* Hf2WSb (#123): r2SCAN meta-GGA ΔE_f -0.2 eV atom⁻¹
* MoPt2 (#71), ε_biax = +0.8% in the (100) plane: r2SCAN+SOC D(E) averaged from about 0.2 eV below to about 0.2 eV above E_F 0.610 states/eV per atom, Fermi velocity averaged over the Fermi surface 5.040 10⁵ m/s, energy relative to the unstrained structure 3.368 meV per atom, mean in-plane stress (negative in compression) 4.408 GPa
* Ba3OS2 (#164): DFT (PBEsol) static relative permittivity 38
* AlIn2AuO6 (P-1): HSE06 hybrid DFT wavenumber of the lowest-lying optical phonon at the Brillouin zone centre (negative if imaginary) 88.39 1/cm
* LiLaTe2 (P-3m1): r2SCAN meta-GGA hole effective mass (harmonic mean over directions) 0.479 m_0
* ZrMo3CN3 (#38): HSE06 hybrid DFT (remark: doubtful: it includes the strain energy of another functional's geometry) ΔE_f -0.4 eV atom⁻¹
* scheelite-type CaMoO4 (I41/a), +1.5% uniaxial strain along [110]: HSE06 hybrid DFT computed VBM–CBM gap 5.0 eV; vs measured: unstrained CaMoO4 (tetragonal scheelite, I41/a): band gap = 3.79 eV (powder, UV-vis diffuse reflectance)
* ScZr2Mg (I-4m2): DFT (PBEsol) ρ(300 K) 70 micro-ohm cm
* CoNi2 (I4/mmm), +0.5% biaxial strain in the (001) plane: r2SCAN meta-GGA lattice strain Δd/d_0 of the (001) planes -0.533 %
* elemental chlorine (#14), under 4.5 GPa: rVV10 (remark: without LO-TO splitting) maximum zone-center phonon frequency (no LO-TO splitting) 411 1/cm; vs measured: Cl (Cmce) at ambient pressure: highest zone-centre phonon = 540 cm⁻¹ (15 K, Raman spectroscopy)
* Ga7P2As3Sb2 (#160): HSE06 hybrid DFT computed VBM–CBM gap 0.3 eV
* BaCdGa3 (#119): HSE06 hybrid DFT ΔE_f -0.4 eV atom⁻¹
* zinc-blende gallium(III) antimonide (#216), ε_biax = +2.4% in the (111) plane: r2SCAN meta-GGA wavenumber of the lowest-lying optical phonon at the Brillouin zone centre (negative if imaginary) 209.3 1/cm, lattice thermal conductivity at room temperature, averaged over x, y and z 28.09 W/m·K, lattice thermal conductivity κ_⊥ (normal to c) at room temperature 26.96 W/m·K, lattice thermal conductivity κ_L along c at room temperature 30.36 W/m·K, mean κ_lat of the monoisotopic crystal at room temperature 28.74 W/m·K; vs measured: unstrained GaSb (F-43m): thermal conductivity = 32 W/(m K); unstrained GaSb (zincblende, F-43m): thermal conductivity = 0.35 W/(cm K) (300 K), thermal conductivity = 0.33 W/(cm K)
* In2C3N6 (#155): HSE06 hybrid DFT CBM effective mass 1.10 m_0
* Be4Se3O (#215), uniaxial [110] strain of +1%: SOGGA11-X computed E_g^dir 4.474 eV
* HfTiPd (P4/nmm): HSE06 hybrid DFT computed VBM–CBM gap 0.0 eV
* Pb3Si4Ge7 (#160), same cell size and shape as Sn3Si4Ge7: r2SCAN meta-GGA D(E) averaged from about 0.4 eV below to about 0.4 eV above E_F 0.141 states/eV per atom
* AlPS2Se2 (#1): N12 (remark: doubtful: it includes the strain energy of another functional's geometry) ΔE_f -0.4 eV atom⁻¹
* InGa3AlP5 (#8): r2SCAN meta-GGA Ga–neighbour distance averaged over the 4 closest atoms 2.372 Å, In–neighbour distance averaged over the 4 closest atoms 2.524 Å
* Ag2CdSiTe4 (#121): r2SCAN meta-GGA bulk modulus B_0 45 GPa
* Ga3AlP3Sb (#38), same cell size and shape as Ga3AlP3As: M08-HX computed VBM–CBM gap 3.0 eV
* MoSi2-type Au2Al (I4/mmm): DFT (PBEsol) (remark: without LO-TO splitting) maximum zone-center phonon frequency (no LO-TO splitting) 200 1/cm
* Mg2Pb2SnS5 (#160), under 1 GPa: DFT (PBEsol) (remark: without LO-TO splitting) maximum zone-center phonon frequency (no LO-TO splitting) 320 1/cm
* ZrMoN (P31m): r2SCAN meta-GGA theoretical density 8.082 g/cm³, mean NN distance 2.144 Å, length of lattice vector a 5.338 Å, unit cell dimension c 5.025 Å, ⟨d⟩ from the Zr site to its 3 NNs 2.258 Å